ordered BeSn0.5Ge0.5P2 in P-4m2
functional: DFT-r2SCAN
rigidity modulus: 61 GPa
Young's modulus: 148 GPa

cadmium aluminum sulfide in Cmcm
functional: DFT-r2SCAN
rigidity modulus: 14 GPa
Young's modulus: 37 GPa

Ag2MgSe4Si in I-42m
functional: r2SCAN+rVV10
rigidity modulus: 14 GPa
Young's modulus: 38 GPa

Ge2O6Ti in P4_2/mnm
functional: DFT-r2SCAN
rigidity modulus: 137 GPa
Young's modulus: 347 GPa

BaO8Sc2Si2 in R-3
functional: DFT-r2SCAN
rigidity modulus: 46 GPa
Young's modulus: 112 GPa

Cu4KSe3 in P4/mmm
functional: DFT-r2SCAN
rigidity modulus: 16 GPa
Young's modulus: 44 GPa
expt.: shear modulus = 13 GPa (polycrystal, from ultrasonic sound velocities)

N2ScTi2V in Amm2
functional: DFT-r2SCAN
rigidity modulus: 119 GPa
Young's modulus: 296 GPa

F5LuZn in C2/c
functional: DFT-r2SCAN
rigidity modulus: 37 GPa
Young's modulus: 100 GPa